PBE+D3(BJ) predicts that lithium hydroxide (LiOH) [P4/nmm] (uniaxially strained by +1.5% along [100], zero transverse strain) has a lowest zone-centre optic mode frequency (negative when imaginary) of 287.8 cm⁻¹, a mean electronic dielectric constant ε_∞ of 2.361 and a n_avg (long-wavelength limit, mean over directions) of 1.537. In experiments on unstrained LiOH (P4/nmm), the refractive index is 1.464. r2SCAN+rVV10 gives 1T-hafnium diselenide (-0.5% biaxial strain parallel to (0001)) a lowest zone-centre optic mode frequency (negative when imaginary) of 105.5 cm⁻¹. MACE-MPA-0 (machine-learned potential) gives Sr2PbZrO6 [P4/mmm] a lowest zone-centre optic mode frequency (negative when imaginary) of -92.97 cm⁻¹. GGA-PBEsol predicts that Ga2InC2 [I4/mmm] has a lowest zone-centre optic mode frequency (negative when imaginary) of 36.35 cm⁻¹. MACE-MPA-0 (machine-learned potential) gives La3BiAl2O9 [P4/mmm] a lowest zone-centre optic mode frequency (negative when imaginary) of -295.4 cm⁻¹. PET-OMat-S (machine-learned potential) gives a 2D slab of Zn2SSe a lowest zone-centre optic mode frequency (negative when imaginary) of -41.61 cm⁻¹. SevenNet-l3i5 (machine-learned potential) predicts that a 2D slab of bismuth telluride (Bi2Te3) (both in-plane lattice constants changed by +1%) has a lowest zone-centre optic mode frequency (negative when imaginary) of 29.05 cm⁻¹. GFN1-xTB (tight binding) predicts that hcp iridium [P63/mmc] (under 15 GPa pressure) has a lowest zone-centre optic mode frequency (negative when imaginary) of 78.41 cm⁻¹. MACE-MPA-0 (machine-learned potential) predicts that Hf4Zr2C3N3 [Cm] has a lowest zone-centre optic mode frequency (negative when imaginary) of 91.59 cm⁻¹. PET-OMat-S (machine-learned potential) gives TiAg [P4/nmm] a lowest zone-centre optic mode frequency (negative when imaginary) of 129.7 cm⁻¹. PET-OMat-S (machine-learned potential) predicts that TiV2RuO6 [R3] has a lowest zone-centre optic mode frequency (negative when imaginary) of 77.06 cm⁻¹. GGA-PBE gives CuAu-ordered GaAlN2 [P-4m2] (-3% uniaxial strain along [001]) a lowest zone-centre optic mode frequency (negative when imaginary) of 257.0 cm⁻¹, a mean electronic dielectric constant ε_∞ of 5.212, a n_avg (long-wavelength limit, mean over directions) of 2.283 and a Δn (n_e − n_o) of -0.011. Measurements on Al0.5Ga0.5N (alloy, P63mc) find an electronic permittivity of 4.4 (film, in the basal plane, infrared ellipsometry). GGA-PBE gives LaLiOS [P4/nmm] a lowest zone-centre optic mode frequency (negative when imaginary) of 74.83 cm⁻¹, a mean electronic dielectric constant ε_∞ of 5.171, a n_avg (long-wavelength limit, mean over directions) of 2.274 and a Δn (n_e − n_o) of -0.080. MACE-MPA-0 (machine-learned potential) gives AgCoAl [I4mm] (+4.5% biaxial strain in the (001) plane) a lowest zone-centre optic mode frequency (negative when imaginary) of 104.4 cm⁻¹. PET-OMAD-S (machine-learned potential) gives ZrTiN2 [P4/mmm] a lowest zone-centre optic mode frequency (negative when imaginary) of 225.4 cm⁻¹. PET-OMAD-S (machine-learned potential) predicts that molybdenum mononitride (MoN) [P63/mmc] (-0.8% biaxial strain parallel to (0001)) has a lowest zone-centre optic mode frequency (negative when imaginary) of 120.0 cm⁻¹.